Measurements on CoFe (Pm-3m) find a saturation moment per atom of 2.42 μB (magnetization). When CoFe intermetallic in Pm3̄m is calculated with DFT (PBE) (remark: doubtful), the net magnetization is 0.05 μB per atom.
We ran DFT (PBE) on FeCoPd₂ intermetallic in Fm3̄m (lattice fixed to that of FeCoMn₂) and found that its net magnetization is 1.27 μB per atom.
In experiments on Fe0.25Pt0.75 (alloy, Fm-3m), the saturation moment per atom is 0.94 μB (4.2 K, magnetization). We ran DFT-LDA on isoferroplatinum (FePt₃) (remark: not the ground state) and found that its net magnetization is 1.04 μB per atom.
We ran DFT (PBEsol) on chromium mononitride in I4/mmm (shear strain of +0.75% between the [110] and [001] directions) and found that its net magnetization is 0.00 μB per atom.
Experiment gives Co (Fm-3m) a saturation moment per atom of 1.7 μB (fcc, approximate value). We ran PW91 on fcc cobalt and found that its net magnetization is 1.62 μB per atom.
When Ba₂RuNbO₆ (barium ruthenium niobium oxide) in Fm3̄m is calculated with DFT (r2SCAN), the net magnetization is 0.10 μB per atom.
When dinickel germanide in P6₃/mmc (lattice fixed to that of Ni₂In) is calculated with revTPSS, the net magnetization is 0.00 μB per atom.
When FeMo₂ intermetallic in P3̄m1 (P3̄m1 chemical order, 67% hetero-pairs) is calculated with MS2, the net magnetization is 0.64 μB per atom.
When CoPdNi2 in C2/m is calculated with DFT (PBEsol), the net magnetization is 0.85 μB per atom.
When Cu4Co6SO12 in Fmm2 is calculated with DFT (r2SCAN), the net magnetization is 0.00 μB per atom.
We ran DFT-LDA on nickel fluorosilicate in P4/mmm and found that its net magnetization is 0.15 μB per atom.
When Hf₃WFe₈ intermetallic in P3m1 is calculated with DFT (PBE), the net magnetization is 0.96 μB per atom.
We ran DFT (PBE) on CoPtNi₆ intermetallic in P4/mmm and found that its net magnetization is 0.75 μB per atom.
We ran DFT (PBEsol) on ordered Ta₀.₅Nb₀.₅Co₂ in R3̄m ([11̄00] axis strained uniaxially by -1%) and found that its net magnetization is 0.05 μB per atom.
We ran DFT (r2SCAN) on ScFe₅ intermetallic in P6/mmm and found that its net magnetization is 1.95 μB per atom.
We ran LDA (VWN) on CuZr intermetallic in Pm3̄m and found that its net magnetization is 0.00 μB per atom.
When Sb2RuFeO6 in R3 is calculated with DFT (PBEsol), the net magnetization is 0.38 μB per atom.
We ran DFT (r2SCAN) on Fe₅Co₂MnNi₂ intermetallic in P4/mmm and found that its net magnetization is 2.31 μB per atom.
When La2FeAlO6 in P4/mmm is calculated with DFT (r2SCAN), the net magnetization is 0.50 μB per atom.
We ran PBE+D3(BJ) on CuSn₃O₄ (copper tin oxide) in Pmm2 (at 4.5 GPa) and found that its net magnetization is 0.02 μB per atom.
When 2H-barium manganite in P6₃/mmc (-1.5% isotropic strain within the (0001) plane) is calculated with DFT (PBEsol), the net magnetization is 0.60 μB per atom.
In experiments on MnCr2S4 (Fd-3m), the net moment is 0.176 μB/atom (roughly, in a non-collinear structure of the Yafet–Kittel type, at 1.8 K, by SQUID magnetometry, on a single crystal). When joegoldsteinite (manganese thiochromite) is calculated with PW91 (remark: not the ground state), the net magnetization is 1.57 μB per atom.
When MoVSe₄ (molybdenum vanadium selenide) in P6̄m2 is calculated with DFT-LDA, the net magnetization is 0.10 μB per atom.
When double perovskite Ba₂CoMoO₆ (at 4.5 GPa) is calculated with DFT (PBE), the net magnetization is 0.30 μB per atom.